Co2Ni2GeSi in P4/mmm (on the lattice of Ni2Pd2GeSi) was studied in r²SCAN, where its density of states within about 0.4 eV of the Fermi level equals 0.765 states/eV per atom, its spin polarisation near the Fermi level equals -39.80 % and its largest spin moment on one atom equals 0.735 μB.
monoclinic copper germanate in No. 14 was studied in GGA-PBEsol, where its density of states within about 0.4 eV of the Fermi level equals 0.452 states/eV per atom.
Within r²SCAN, rhombohedral In5GaAlSb7 in No. 160 is found to have a density of states within about 0.4 eV of the Fermi level of 0.531 states/eV per atom.
orthorhombic Zr3Ta5N8 in No. 38 was studied in rVV10, where its density of states within about 0.4 eV of the Fermi level equals 0.340 states/eV per atom.
monoclinic Sn3Ge2Si7 in No. 8 (-1.2% uniaxial strain along [001]) was studied in r²SCAN, where its density of states within about 0.4 eV of the Fermi level equals 0.063 states/eV per atom, its energy relative to the unstrained cell equals 1.087 meV/atom and its uniaxial stress, positive in tension equals -1.172 GPa.
Within GGA-PBEsol, Pd4Co4Si3Ge in Pm is found to have a density of states within about 0.4 eV of the Fermi level of 0.707 states/eV per atom, a spin polarisation near the Fermi level of -27.28 % and a largest spin moment on one atom of 0.697 μB.
Within r²SCAN, ScCo2Sn in P4/mmm (P4/mmm order with 67% unlike pairs) is found to have a density of states within about 0.4 eV of the Fermi level of 0.328 states/eV per atom, a spin polarisation near the Fermi level of 24.84 % and a largest spin moment on one atom of 0.929 μB. When ScCo2Sn (Fm-3m) is measured, the ordered moment is 0.55 μB (for Co, magnetization at 5 K).
Within AM05, tetragonal dimanganese phosphide in No. 140 is found to have a density of states within about 0.4 eV of the Fermi level of 1.271 states/eV per atom.
trigonal NbSeS in No. 156 was studied in DFT-LDA, where its density of states within about 0.4 eV of the Fermi level equals 0.546 states/eV per atom.
tetragonal Hf2Ir2Co2InGa in No. 115 (P-4m2 order with 33% unlike pairs) was studied in HLE17, where its density of states within about 0.4 eV of the Fermi level equals 0.564 states/eV per atom.
orthorhombic MoFeGa in No. 44 (spins 120° spiral) was studied in GGA-PBEsol, where its density of states within about 0.4 eV of the Fermi level equals 0.732 states/eV per atom, its largest spin moment on one atom equals 0.000 μB and its energy relative to the parallel start equals -0.002 meV per Fe atom.
Within GGA-PBEsol, tetragonal Nb4Si4BiSb3 in No. 107 is found to have a density of states within about 0.4 eV of the Fermi level of 0.236 states/eV per atom.
Within r²SCAN+D3(BJ), monoclinic ordered Mo0.25W0.75Te2 in No. 9 is found to have a density of states within about 0.4 eV of the Fermi level of 0.239 states/eV per atom and an energy relative to the Pm order of -0.308 meV/atom.
Within TASK, orthorhombic Pd3Pt9Al4 in No. 38 is found to have a density of states within about 0.4 eV of the Fermi level of 0.511 states/eV per atom.
Within MGGAC, cubic TiFeIrZn in No. 216 (spins parallel) is found to have a density of states within about 0.4 eV of the Fermi level of 0.840 states/eV per atom, a spin polarisation near the Fermi level of -52.07 % and a largest spin moment on one atom of 2.217 μB.
Ru3Ni3GeSi5 in P4mm was studied in r²SCAN-L, where its density of states within about 0.4 eV of the Fermi level equals 0.452 states/eV per atom.
Within GGA-PBEsol, orthorhombic silver aluminum telluride in No. 31 (remark: doubtful: it relaxed to a cell whose proportions differ from the given one's by over 8%) is found to have a density of states within about 0.4 eV of the Fermi level of 0.066 states/eV per atom and an energy relative to the I-42d order of 71.76 meV/atom.
trigonal Mg2Pb3SnS6 in No. 156 was studied in DFT-LDA, where its density of states within about 0.4 eV of the Fermi level equals 0.049 states/eV per atom.
Within BEEF-vdW, LaYIr2Zn in Pmmn (at 3 GPa) is found to have a density of states within about 0.4 eV of the Fermi level of 0.581 states/eV per atom.
Within r²SCAN, C14 TiCr2 in P63/mmc (at 3 GPa) is found to have a density of states within about 0.4 eV of the Fermi level of 0.662 states/eV per atom.
Within GGA-PBEsol, Zr8SiC3 in R-3m (on the lattice of Ti8SiC3) is found to have a density of states within about 0.4 eV of the Fermi level of 0.580 states/eV per atom.
Within r²SCAN, tetragonal Pd20AgAu3 in No. 139 (+0.8% uniaxial strain along [110]) is found to have a density of states within about 0.4 eV of the Fermi level of 1.386 states/eV per atom, an energy relative to the unstrained cell of 0.159 meV/atom and a uniaxial stress, positive in tension of 0.443 GPa.
Pu2C3-type yttrium sesquicarbide (+2.4% uniaxial strain along [001]) was studied in GGA-PBEsol, where its density of states within about 0.4 eV of the Fermi level equals 0.359 states/eV per atom, its energy relative to the unstrained cell equals 4.982 meV/atom and its uniaxial stress, positive in tension equals 5.480 GPa.
Within DFT-LDA, orthorhombic CaNiOS in No. 36 is found to have a density of states within about 0.4 eV of the Fermi level of 0.871 states/eV per atom.
Y3Ni3Cd2N2 in R-3m was studied in HSE, where its density of states within about 0.4 eV of the Fermi level equals 0.314 states/eV per atom.
Within r²SCAN+rVV10, monoclinic Mo2Re2S7Te in No. 6 is found to have a density of states within about 0.4 eV of the Fermi level of 0.491 states/eV per atom.
hexagonal Mn2Ir3Ge in No. 194 was studied in TASK (remark: not the ground state), where its density of states within about 0.4 eV of the Fermi level equals 0.561 states/eV per atom, its spin polarisation near the Fermi level equals 0.28 % and its largest spin moment on one atom equals 4.342 μB.
orthorhombic TaTiCo2 in No. 47 (P4/mmm order) was studied in r²SCAN (remark: doubtful: the cells may be in different spin or electronic states, so their differences needn't come from the stated change), where its density of states within about 0.4 eV of the Fermi level equals 1.330 states/eV per atom and its energy relative to the Pmmm order equals 210.1 meV/atom.
Within GGA-PBEsol, trigonal Si3GeSn2 in No. 156 is found to have a density of states within about 0.4 eV of the Fermi level of 0.177 states/eV per atom.
hexagonal ordered Cu5Al0.5In0.5 in No. 189 (+2% biaxial strain in the (0001) plane) was studied in LAK, where its density of states within about 0.4 eV of the Fermi level equals 0.275 states/eV per atom.
Within rMS-RPBEl, trigonal Sn5Ge10Pb in No. 156 is found to have a density of states within about 0.4 eV of the Fermi level of 0.120 states/eV per atom.
Within HSE, rhombohedral Mg3PtPd8 in No. 166 is found to have a density of states within about 0.4 eV of the Fermi level of 0.485 states/eV per atom.